Calculated properties

Formula	Symmetry	System	Method	Remark	Result	measured
TaW$_7$N$_8$	Fmm2	-	PET-OMat-S (machine-learned potential)	-	enthalpy of formation -0.34 eV per atom	-
Ga$_6$AsSb$_5$	Cm	-	LDA	doubtful: it includes the strain energy of another functional's geometry	enthalpy of formation -0.15 eV per atom	-
Ga3PSb2	Imm2	-3.6% biaxial strain in the (010) plane	r²SCAN	-	maximum distance from Ga to its first-shell neighbors 2.638 Å; strain perpendicular to the (010) plane 2.204 %	-
Cd4S3Te	P3m1	-	PBEsol0	-	calculated bandgap energy 1.06 eV	-
HfZrO$_4$ (hafnium zirconate)	P$\bar{4}$m2	+4.5% (001) biaxial strain, out-of-plane dimension fixed	PBEsol	without LO-TO splitting	highest optical phonon frequency at Γ 604 1/cm	-
TaMoS$_4$	C2/m	-1.5% uniaxial deformation along [010]	PBE+D3(BJ)	doubtful	DOS within ~0.4 eV of E$_F$ 0.428 states/eV per atom	-
FeCoPtNi	Pmmm	-	PBE	-	V/N 12.5 Å3/atom	-
orthorhombic Ag2SO4	Fddd	-	B3LYP	-	calculated bandgap energy 3.20 eV	optical gap = 3.86 eV (at room temperature, by diffuse reflectance, on a polycrystalline sample)